Calculated properties

Task: estimate the DFT (r2SCAN) result for LiCaTiTaO6 (P2_1, monoclinic).
Answer: volume per atom 11.2 Å3/atom

Task: estimate the DFT (r2SCAN) result for scandium titanium boride (Sc3TiB8) (Cmmm, orthorhombic).
Answer: volume per atom 9.9 Å3/atom

Task: estimate the DFT (r2SCAN) result for lithium copper hydride (Li2CuH3) (Immm, orthorhombic).
Answer: volume per atom 8.3 Å3/atom

Task: estimate the DFT (r2SCAN) result for PbBiTe2 (R-3m).
Answer: volume per atom 33.9 Å3/atom

Task: estimate the DFT (r2SCAN) result for intermetallic TiAgIn (F-43m, cubic).
Answer: volume per atom 20.8 Å3/atom

Q: What does DFT (r2SCAN) give for yttrium indium oxide (YInO2) (P3m1, trigonal) (non-spin-polarized)?
A: The volume per atom is 17.4 Å3/atom.

Q: What does hybrid DFT (HSE06) give for Li10Au3Zn4GaAl2As10 (C2, monoclinic)?
A: The volume per atom is 17.7 Å3/atom.

Task: estimate the r2SCAN+rVV10 result for thallium neodymium sulfide (TlNdS2) (R-3m, rhombohedral).
Answer: volume per atom 27.7 Å3/atom

Task: estimate the hybrid DFT (HSE06) result for scandium magnesium phosphide (ScMg3P3) (R3m, rhombohedral).
Answer: volume per atom 23.0 Å3/atom

Task: estimate the DFT (r2SCAN) result for CdZnGa3As3S2 (Pmn2_1, orthorhombic).
Answer: volume per atom 22.6 Å3/atom

Task: estimate the r2SCAN+rVV10 result for Pt4Ge3Bi2Te3 (R3, rhombohedral).
Answer: volume per atom 21.8 Å3/atom

Task: estimate the DFT (r2SCAN) result for Pb2GeO6 (P4_2/mnm, tetragonal).
Answer: volume per atom 12.3 Å3/atom

Q: What does DFT (r2SCAN) give for scandium niobium oxide (ScNb3O8) (P-4m2, tetragonal)?
A: The volume per atom is 12.6 Å3/atom.

Q: What does DFT (r2SCAN) give for gallium rhodium oxide (GaRhO3) (P6_3/mmc, hexagonal)?
A: The volume per atom is 10.4 Å3/atom.

Task: estimate the hybrid DFT (HSE06) result for Rb4KTlCd2Ga2Se8 (P1, triclinic).
Answer: volume per atom 33.0 Å3/atom

Q: What does r2SCAN+rVV10 give for Bi2O2ICl2 (P-1, triclinic)?
A: The volume per atom is 23.9 Å3/atom.

Q: What does DFT (r2SCAN) give for Pt7Ga (Fm-3m)?
A: The volume per atom is 15.1 Å3/atom.

Q: What does DFT (r2SCAN) give for rock-salt ThP?
A: The volume per atom is 25.3 Å3/atom.
Experiment gives it a volume of 24.80 Å³/atom (diffraction).

Q: What does r2SCANh give for scandium tungsten oxide (Sc2WO6) (P2_1/c, monoclinic)?
A: The volume per atom is 10.9 Å3/atom.

Task: estimate the r2SCAN+rVV10 result for 1T'-MoTe2.
Answer: volume per atom 26.1 Å3/atom
Experimentally, MoTe2 (P63/mmc) has a volume of 24.96 Å³/atom (diffraction).

Task: estimate the DFT (r2SCAN) result for VSiO4 (Cmcm, orthorhombic).
Answer: volume per atom 10.6 Å3/atom

Task: estimate the DFT (r2SCAN) result for Na7Cr4O8 (P-3m1).
Answer: volume per atom 12.7 Å3/atom

Task: estimate the r2SCAN+rVV10 result for intermetallic Hg2Sn17 (Fd-3m, cubic).
Answer: volume per atom 35.6 Å3/atom

Task: estimate the DFT (r2SCAN) result for TiTa4B10 (P6/mmm).
Answer: volume per atom 9.0 Å3/atom